SiH$_{2}$I$_{2}$* → SiHI$_{2}$* + H* reaction on PF$_{3}$-precovered (3.1 PF$_{3}$/nm²) RuSi(110) of CsCl type with Ru/Si termination, supercell area of 0.97 nm² by r2SCAN+rVV10//rev-vdW-DF2 (remark: the same calculation in rev-vdW-DF2 missed its lab check on clean surfaces' barriers; the clean surface's value is doubtful) -> transition-state destabilization relative to the clean surface, both energies referenced to the gas (positive = less stable) 0.90 eV
bare monoclinic-phase ZrO$_{2}$ ($\bar{1}$11) substrate, surface Zr atom (bonded to 6 O, and to I of the adsorbate; 1.3 Å below the adsorbate-free surface's top heavy atom) beside reacted HI (split into I (on Zr) and H (on O)), adsorbed at an areal density of 0.75/nm² by HSE06 ΔSCF on r2SCAN+rVV10 geometries (remark: its lab check passed, but had no case like this; its calibration, in a metal, may not carry over; other products may be lower; less sure for a transition metal in a compound) -> Zr 3d5/2 BE (vs. E$_{vac}$ of the adsorbate-free surface, one-point calibration to experiment) 186.70 eV
InP, H interstitial (H$_{\mathrm{i}}$), charge 0, spin 1/2, about C3v symmetry, nucleus: P with 4 In at 2.55 to 2.56 Å, 6.49 Å from the atom with the most spin, mean of 3 alike by DD-PBE0 on HSE06 geometries (remark: this charge is never the stable one; the isotropic part lacks core polarization) -> isotropic component of the phosphorus-31 hyperfine tensor 45.7 MHz, ³¹P anisotropic hyperfine coupling constant b (A∥ = a + 2b) 5.15 MHz
W (space group Im$\bar{3}$m), La diffusion by exchange with a vacancy, substitutional on the W site, paired with V_W by RPBE on r2SCAN geometries (remark: the same calculation in r2SCAN missed its lab check on differences between solutes; may not be converged with the cell's size) -> E$_{a}$ for diffusion, equilibrium c$_{v}$ 4.34 eV, activation energy for diffusion with a frozen-in vacancy concentration 1.10 eV
sinoite (Si$_{2}$N$_{2}$O), N-on-O antisite adjacent to a N-on-O antisite (N$_{\mathrm{O}}$–N$_{\mathrm{O}}$), charge state +2 by DFT (r2SCAN) (remark: such values missed their lab check) -> initial-state N 1s BE shift vs. the perfect crystal (avg. of 2 atoms, 3.6 Å from defect center) 1.65 eV, initial-state O 1s core-level binding energy shift relative to the pristine crystal for an atom 3.9 Å from the defect center 1.20 eV, initial-state N 1s BE shift vs. the perfect crystal (avg. of 2 atoms, 4.0 Å from defect center) 1.62 eV
the gas-phase dissociative ionization e⁻ + NbCl4(NHtBu) → NbCl4 + NHtBu⁺ (rearranged) + 2 e⁻ by B2GP-PLYP-D3(BJ)//ωB97X-D3(BJ) (remark: not checked against measurements) -> thermochemical reaction threshold ΔE(0 K) 7.81 eV
galena (PbS) (space group Fm-3m), C on S's site, in the growth that favours it most, with chemical potentials relative to the elements of 0 eV for C and -1.34 eV for S by r2SCAN+rVV10 with HSE06 band edges (remark: not checked against measurements) -> formation energy E$_{f}$ of the defect with charge +2 for a Fermi level at the top of the valence band 4.76 eV, formation energy E$_{f}$ of the defect with charge +1 for a Fermi level at the top of the valence band 4.85 eV, formation energy E$_{f}$ of the defect with charge -2 for a Fermi level at the top of the valence band 4.80 eV, defect formation energy E^f for a mid-gap Fermi level 4.00 eV
diamond cubic Si (space group Fd-3m), Sb on Si's site next to Te on Si's site, net spin 0 μB at charge +3 and 1 μB at charge +2 by hybrid DFT (HSE06) (remark: the pair isn't bound at some charges) -> trap level E$_{t}$ − E$_{v}$ (+3/+2) 0.07 eV, trap depth E$_{c}$ − E$_{t}$ (+3/+2) 1.07 eV
clean RuAl(110) slab, C atom (bonded to H, 2 C and Ru; C-C 1.44 to 1.46 Å, C-Ru 2.12 Å; one of 2 alike) of intact adsorbed Ru(EtCp)2, adsorbed at an areal density of 1.00/nm² by RPBE ΔSCF on r2SCAN+rVV10 geometries (remark: not checked against measurements; partly dissociated, with a bond stretched by over 18%; at best metastable, as a reacted form is lower) -> core-level C 1s binding-energy shift (relative to C bonded to H, 2 C and Ru in gaseous Ru(EtCp)2, a mean over 2 such atoms, after adding the adsorbate-free surface's work function) -1.02 eV
HCOO adsorbed on Rh(111) precovered with 9.9 F per nm², 1.01 nm² cell by rev-vdW-DF2 -> net Bader charge of the adsorbate -0.28 e, ΔΦ (after minus before adsorption) -0.48 eV, upper end of the adsorbate's harmonic vibrational spectrum 3006 1/cm
o-HfO$_{2}$ (space group Pca2$_{1}$), O self-interstitial adjacent to the O self-interstitial (O$_{\mathrm{i}}$–O$_{\mathrm{i}}$), charge +2, at a 3-fold site of O, C1 symmetry, atom: the O with the 2nd shortest nearest-neighbour distance of the defect's 3, with 1 O and 2 Hf as neighbours by DFT (r2SCAN) -> Einstein wavenumber ν̃_E in the stiffest direction with the remaining atoms held fixed 701 1/cm, single-atom vibrational frequency along the axis of intermediate stiffness with all other atoms frozen 666 1/cm, Einstein wavenumber along the softest principal axis (all other atoms fixed) 317 1/cm
amorphous GaZnO_x (Ga/Zn = 1/2), Ga atom (neighbours O at 1.79, 1.80, 1.85 and 1.87 Å; nearest metal Zn at 3.21 Å; 2.52 Å from the defect) at interstitial H (charge +1; as a hydroxyl; nearest metals Zn at 2.5 Å, Ga at 2.5 Å, Zn at 2.6 Å, Zn at 2.9 Å and Zn at 3.1 Å) by LAK on r2SCAN geometries (remark: such values missed their lab check; a learned potential made the glass) -> C_Q(⁷¹Ga) -11.9 MHz, EFG tensor asymmetry 0.88
alpha-quartz GeO2 (space group P3121), Y on Ge's site next to interstitial H, charge +1, spin 1/2, about C1 symmetry, nucleus: O with 1 Ge at 1.70 Å and 1 Y at 2.06 Å, 3.0 Å from the atom with the most spin by hybrid DFT (HSE06) (remark: a lower, rearranged state exists) -> ¹⁷O principal hyperfine coupling constant (smallest in magnitude) -1.51 MHz, oxygen-17 hyperfine interaction tensor eigenvalue with the middle absolute value -1.57 MHz, ¹⁷O A-tensor eigenvalue of largest magnitude -11.3 MHz, core contribution to the ¹⁷O Fermi contact term 2.49 MHz
ZrSi$_{2}$ (space group Cmcm), C49 (axis setting c < a < b) by DFT-PBEsol -> lattice parameter along the a axis 3.675 Å, cell length b 14.573 Å, length of lattice vector c 3.659 Å; vs lab value: a = 3.698, b = 14.761, c = 3.665 Å (X-ray powder diffraction, on the paper's own axes)
MgF$_{2}$(110) surface, reaction Mg* + 2 F* + 2 CH3CN(g) → Mg vacancy + MgF2(CH3CN)2(g) at a top Mg atom (originally bonded to 5 F), 1.58 nm² supercell by rev-vdW-DF2//r2SCAN+rVV10 (remark: not checked against measurements) -> energy of the overall reaction per atom removed 3.77 eV
As vacancy near the interface of In$_{0.5}$Ga$_{0.5}$As strained in-plane to the InP(001) lattice, 3.7 Å into In$_{0.5}$Ga$_{0.5}$As from interface 1, local environment 2 Ga + 2 In by hybrid DFT (HSE06) (remark: one site in one model; one charge is only metastable; this method missed its lab check; includes rebonding) -> defect level above the In$_{0.5}$Ga$_{0.5}$As VBM for a change of charge from +2 to +1 with atoms frozen in the initial-state geometry 0.16 eV, energy gained by relaxing the defect in charge state +1 from the geometry of charge state +2 0.70 eV, ΔQ = (Σ m$_{i}$ ΔR_i²)^½ between charge states +2 and +1 8.3 amu^½ Å